First-principles data

## zinc-blende Si0.5Ge0.5
PBEsol results
bulk modulus B_0: 81 GPa

## NaCl-type NaH, at p = 12 GPa
PBE results
bulk modulus B_0: 63 GPa
lab value: NaH (Fm-3m): bulk modulus = 19.4 GPa (powder, high-pressure X-ray diffraction)